DFT results

According to LDA, a nanosheet of 1T-tin(IV) selenide (3 layers) has an electron affinity of 5.39 eV. Measurements on SnSe2 (P-3m1) find an electron affinity of 5.18 eV (n-type).
At the GGA-PBE level, the orthorhombic NiMg3C4(010) surface (Immm) (4.3 Å film) shows an electron affinity of 3.44 eV.
At the LDA level, the tetragonal Al2InPAs2(100) surface (I-4m2) (8.1 Å film) shows an electron affinity of 4.44 eV.
At the r²SCAN+D3(BJ) level, a sheet of BiSbTe3 (R3m) (3 layers) (remark: doubtful) shows an electron affinity of 4.44 eV.
According to GGA-PBEsol, the trigonal ordered Ga0.25Al0.75As(11-20) surface (P-3m1) (5.6 Å film) has an electron affinity of 5.08 eV.
According to PBE+D3(BJ), a nanosheet of beta-indium monoselenide (P63/mmc) (1 layer) has an electron affinity of 4.33 eV. Experimentally, InSe (layered, R3m) has an electron affinity of 4.45 eV (few layers).
At the PBE+D3(BJ) level, a sheet of Janus SnSSe (P3m1) (2 layers) (remark: doubtful) shows an electron affinity of 5.54 eV.
According to r²SCAN+D4, a sheet of tetradymite-type Sb2SeTe2 (R-3m) (1 layer) has an electron affinity of 4.24 eV.
At the r²SCAN level, a nanosheet of AlS (aluminum monosulfide) shows an electron affinity of 3.87 eV.
According to GGA-PBE, the α-lithium aluminum oxide(11-20) surface (R-3m) (8.4 Å film) has an electron affinity of 2.25 eV.
According to GGA-PBEsol, the wurtzite gallium(III) arsenide(11-20) surface (4.0 Å film) has an electron affinity of 3.79 eV. In experiments on GaAs (F-43m), the electron affinity is 4.07 eV (300 K).
According to LDA, a nanosheet of orthorhombic SnO (stannous oxide) (Pnma) (4 layers) has an electron affinity of 3.54 eV. In the lab, SnO (P4/nmm) shows an electron affinity of 3.8 eV (printed film about 4 nm thick, UPS).